Simulation summary

## CaLa₂ZrO₆ (Ibca)
HSE06 results
theoretical Eg: 4.32 eV

## Ca₂PtAsTe (P6₃/mmc)
r2SCAN results
formation energy per atom: -1.41 eV per atom

## LiZr₂N₃ (P3₁12)
r2SCAN results
Eb (hydrogenic donor): 0.6 meV
hydrogenic donor radius: 114.3 Å
static dielectric constant for point-charge screening: 106.1

## RhPt2 (P-3m1)
r2SCAN+rVV10 results
shear elastic modulus: 98 GPa
modulus of elasticity in tension: 259 GPa

## orthorhombic Y2Mo3O12 (Pbcn)
r2SCAN results
stabilisation energy of the self-trapped hole relative to the delocalised hole: 0.71 eV
hole polaron level above the VBM: 1.76 eV

## Ir₃Ga (P6₃/mmc)
r2SCAN results
formation energy per atom: -0.06 eV per atom

## Hf₁₈C₁₂Te₅ (P-31m)
r2SCAN results
remark: with most of the surface rearranged
area fraction of the dominant facet family in the Wulff shape: 91 %
Wulff shape flatness: 22.00
equilibrium crystal shape (ECS) elongation: 1
sphericity of the Wulff shape: 0.28

## Ca₇Ta₁₆TeO₄₈ (I-42m)
r2SCANh results
theoretical Eg: 1.83 eV

## K₂Zn₃Sb₃ (P6₃/mcm), face: (0 0 1)
a learned potential, on slabs that it relaxed and DFT didn't results
⟨γ⟩_Wulff (MLIP-relaxed slabs, not DFT-relaxed): 0.31 J m⁻²
Wulff area fraction of the main facet family from slabs relaxed with a machine-learning potential but not with DFT: 71 %
equilibrium crystal shape (ECS) flatness (slabs relaxed by ML potential, not DFT): 1.07
equilibrium morphology elongation (slabs optimised with an ML potential, not with DFT): 1
sphericity Ψ of the Wulff construction from slabs optimized with a machine-learned interatomic potential and not with DFT: 0.94
Wulff area fraction of {001} from slabs relaxed with a machine-learned potential and not with DFT: 11 %

## Sm₃TaO₇ (Cmcm)
PBE0 results
volume: 13.8 Å³/atom

## Ru₂PtAl₄ (I4/mmm)
r2SCAN results
volumetric mass density: 8.76 g/cm3
energy above the lowest-energy combination of other phases: 18 meV atom⁻¹
atomization energy per atom: 5.55 eV per atom
density of states at the Fermi level: 0.15 per eV per atom

## SmTiO2N (Pc)
r2SCAN results
formation energy per atom: -2.98 eV per atom

## Sc16Ge11Te (P-4)
r2SCAN results
bulk elastic modulus: 85 GPa

## MnHf₃Se₇ (C2/m)
r2SCAN+rVV10 results
volume: 24.2 Å³/atom

## CoGe (Pnma)
r2SCAN results
formation energy per atom: -0.11 eV per atom

## V48Ga15BC16 (Fmm2), (010) surface
r2SCAN results
γ_surf: 2.52 J m⁻²

## Cu₃Be₂B₃Te₈ (P-4)
a fit to the RPA's screening (on r2SCAN's bands) results
inverse range of the dielectric screening: 1.25 Å⁻¹

## Cu3PSe4 (I-42m)
r2SCAN results
volume: 20.4 Å³/atom
lab value: Cu3PSe4 (Pmn21): volume = 20.45 Å³/atom (diffraction)

## SmMgSn (I4/mmm), elements: metals
r2SCAN results
minimum site-exchange energy of two unlike atoms: 2.02 eV

## Ga2Sn2S5 (Pna21)
r2SCAN results
volumetric mass density: 4.09 g/cm3
energy above the lowest-energy combination of other phases: -6 meV atom⁻¹
atomization energy per atom: 3.68 eV per atom
lab value: density = 4.23 g/cm³ (orthorhombic, X-ray density)

## HfTiTaC₂N (P6₃mc), (10-10) facet
r2SCAN results
γ_surf: 2.43 J m⁻²

## Co₁₇Ni₁₂ (I-43m)
r2SCAN results
magnetic moment per atom: 1.38 μB/atom

## Na₂SrGeSb₂(PO₄)₆ (C2/c)
r2SCAN results
theoretical Eg: 3.97 eV

## Na₈Bi₃Nb₄SbO₂₄ (R3)
r2SCAN results
bulk elastic modulus: 76 GPa